Task: estimate the LDA result for MoN (space group F-43m).
Answer: formation energy from the elements -0.42 eV per atom
Measurements on MoN (phase not stated) find a formation enthalpy of -17 kcal/mol.

Task: estimate the PBE result for Co2 Mn3 Ni1 (space group P4/mmm, tetragonal).
Answer: net spin moment 2.15 μB per atom

Task: estimate the PBEsol result for InBP2 (space group R3m).
Answer: density of states within about 0.2 eV of the Fermi energy 0.097 states/eV per atom, polycrystalline shear modulus in the Voigt-Reuss-Hill approximation 43.02 GPa, VRH Young's modulus 110.7 GPa, single-crystal elastic constant C11 120.3 GPa, single-crystal elastic constant C12 48.51 GPa and single-crystal elastic constant C13 60.03 GPa

Task: estimate the PET-MAD-S 1.6 (machine-learned potential) result for As2 Be1 Ge1 (space group R3m, rhombohedral).
Answer: mean atomic volume 20.0 Å³ per atom

Task: estimate the AM05 result for Co2 Hf1 (space group Fd$\bar{3}$m, cubic) (-0.5% biaxial strain in the (001) plane).
Answer: net spin moment 0.17 μB per atom

Q: What does r²SCAN give for Nb1 W7 (space group P$\bar{4}$m2, tetragonal)?
A: The density of states within about 0.2 eV of the Fermi energy is 0.438 states/eV per atom.

Task: estimate the PBE result for H8 Pb1 Si1 (space group Amm2, orthorhombic) (remark: doubtful: it relaxed to a cell whose proportions differ from the given one's by over 8%).
Answer: density of states within about 0.2 eV of the Fermi energy 0.175 states/eV per atom

Task: estimate the PBEsol result for TaWMo2Si8 (space group Pmmm) (+0.75% biaxial strain in the (100) plane).
Answer: mean atomic volume 13.7 Å³ per atom

Q: What does PBE give for MgMnOS (space group Cm) (+2.4% uniaxial strain along [100])?
A: The length of lattice vector a is 6.217 angstrom, the lattice constant b is 3.234 angstrom, the c-axis lattice parameter is 6.219 angstrom, the calculated density is 3.732 g/cm3, the mean nearest-neighbour distance is 2.234 angstrom and the distance from manganese to the closest atom in its first coordination shell is 2.285 angstrom.

Task: estimate the SevenNet-l3i5 (machine-learned potential) result for ordered AlP$_{0.25}$As$_{0.75}$ (space group Amm2, orthorhombic).
Answer: lowest optical-branch frequency at the BZ center (negative for an imaginary mode) 74.67 cm⁻¹

Task: estimate the r²SCAN result for CsCl-type HfOs (remark: without LO-TO splitting).
Answer: highest optical phonon frequency at Γ 154 cm⁻¹

Task: estimate the LAK result for Ge10 Si1 Sn1 (space group Pm, monoclinic) (remark: doubtful: it includes the strain energy of another functional's geometry).
Answer: formation energy from the elements 0.06 eV per atom

Task: estimate the PBE+U result for CsNaMnO3 (space group Cmcm).
Answer: net spin moment 0.00 μB per atom

Task: estimate the LDA result for fluorite hafnium dihydride.
Answer: density of states within about 0.2 eV of the Fermi energy 0.399 states/eV per atom and average Fermi velocity 2.881 10⁵ m/s

Q: What does r2SCAN+D3(BJ) give for CdI2-type magnesium chloride?
A: The length of lattice vector a is 3.620 angstrom, the calculated density is 2.390 g/cm3, the mean nearest-neighbour distance is 2.497 angstrom, the distance from chlorine to the closest atom in its first coordination shell is 2.497 angstrom and the largest Cl–ligand distance in the first coordination shell is 2.497 angstrom.
As measured, MgCl2 (P-3m1) has a = 3.641, c = 5.927 Å (diffraction). As measured, MgCl2 (hexagonal, R-3m) has a density of 2.325 g/cm³ (observed).

Q: What does vdW-DF-cx give for Ge1 O2 Pb1 (space group P4/nmm, tetragonal)?
A: The m$_h$* (harmonic average over directions) is 0.928 m_0, the single-crystal elastic constant C11 is 85.33 GPa, the single-crystal elastic constant C12 is 85.30 GPa, the single-crystal elastic constant C13 is 17.80 GPa and the single-crystal elastic constant C33 is 32.11 GPa.

Q: What does HSE06@PBE give for Hf1 N4 Si2 (space group Pm, monoclinic)?
A: The theoretical band gap is 3.73 eV.

Task: estimate the MACE-MPA-0 (machine-learned potential) result for Ba1 In2 P1 Sb1 (space group P6$_3$mc, hexagonal).
Answer: formation energy from the elements -0.50 eV per atom

Task: estimate the r²SCAN result for a 2D sheet of Pt2 S2 Se1 Sn1 Te3 (-1.2% uniaxial strain along a shortest lattice vector).
Answer: effective mass of electrons 0.95 m_0

Q: What does PBE give for LiInOTe (space group Pmm2) (-1.5% biaxial strain in the (001) plane)?
A: The density of states within about 0.2 eV of the Fermi energy is 0.271 states/eV per atom, the average Fermi velocity is 4.712 10⁵ m/s, the E(ε) − E(0) is 1.542 meV per atom and the mean in-plane normal stress in the tension-positive convention is -0.683 GPa.

Task: estimate the PBEsol result for hexagonal InGaO3 (space group P63/mmc) (at 3 GPa).
Answer: length of lattice vector a 3.311 angstrom, c-axis lattice parameter 11.98 angstrom, calculated density 6.793 g/cm3 and mean nearest-neighbour distance 1.979 angstrom
When InGaO3 (P63/mmc) at ambient pressure is measured, a = 3.31, c = 12.039 Å (diffraction).

Q: What does RPBE give for cubic zirconium nitride?
A: The density of states within about 0.2 eV of the Fermi energy is 0.340 states/eV per atom and the average Fermi velocity is 10.11 10⁵ m/s.

Q: What does r2SCAN+rVV10 give for Pb1 Pd1 Ru1 Zn1 (space group P4mm, tetragonal) (+0.8% biaxial strain in the (001) plane)?
A: The density of states within about 0.2 eV of the Fermi energy is 0.403 states/eV per atom, the average Fermi velocity is 5.077 10⁵ m/s, the E(ε) − E(0) is 1.445 meV per atom and the mean in-plane normal stress in the tension-positive convention is 1.741 GPa.

Q: What does PBE+D3 give for rutile SnO2 (space group P42/mnm) (+2% biaxial strain in the (001) plane)?
A: The E(ε) − E(0) is 7.794 meV per atom and the mean in-plane normal stress in the tension-positive convention is 4.752 GPa.